First-principles data

crystal  space group  case  theory  calculated electronic band gap [eV]  measured
AlRu₃  Immm  (0 1 0) face, t_film = 8.6 Å  GGA-PBEsol  0.00  -
NbTaNa₂O₆  R3m  -  mBJ  3.40  -
SnPb₂S₂Se  P3m1  (112̄0) face, t_film = 8.5 Å  HSEsol  1.58  -
beta-AlNi  -  (1 1 0) face, t_film = 12.1 Å  GGA-PBE  0.00  bulk AlNi (CsCl structure, Pm-3m): band gap = 0 eV (metallic, no gap)
GeBi₂Te₄  R3m  -  LDA  0.30  GeBi2Te4 (alloy, R-3m): band gap = 0.18 eV (10 K, photon-energy-dependent ARPES)
Nb₂Ta₂BC  P3̄m1  (101̄0) face, t_film = 10.8 Å  rev-vdW-DF2  0.00  -
PdIrGe  P4/nmm  (1 0 0) face, t_film = 9.6 Å  GGA-PBEsol  0.00  -
PbCdSSe  I4̄m2  -  HSEsol  0.58  -